Computed values

[DFT (PBEsol)] SnSi5 in P1, As substituting for Si (site 8 of 10), 1 in 30 (remark: doubtful): substitutional energy = 0.44 eV
[r2SCAN+rVV10] Fe2 Os1 P4 Ru1 in Pm: total magnetic moment per atom = 0.11 μB per atom
[r2SCAN+D3(BJ)] TaSe2 in R-3m, sheet, 3 layers: electron work function = 4.78 eV [experiment: TaSe2 (P63/mmc): work function = 5.5 eV (film, 4 layers, in-situ ultraviolet photoemission)]
[TASK] cadmium sulfide(11-20) in R3m, 6.2 Å film: theoretical minimum direct energy gap = 3.331 eV [experiment: bulk CdS (hexagonal, P63mc): band gap = 2.42 eV]
[r2SCAN meta-GGA] Ag1 Pd2 Sc3 in P4/mmm: mean atomic volume = 18.6 A^3/atom
[r2SCAN+rVV10] Sb2 Se2 Te1 in R3m, Fe at the Sb position (Fe_Sb) (next to 3 Se and 3 Te), 1 in 14: net spin magnetic moment per cell = 5 μB, largest single-site spin moment (m_max) = 3.701 μB
[r2SCAN meta-GGA] Au3 Sr2 in Cmcm: mean atomic volume = 27.4 A^3/atom
[r2SCAN+SOC] C5 O1 Zr6 in C2/m, neutral Zr vacancy defect (Vac_Zr) (site 1 of 2), 36-atom cell, from the pure elements (remark: doubtful: it includes the strain energy of another functional's geometry): E_f = 6.98 eV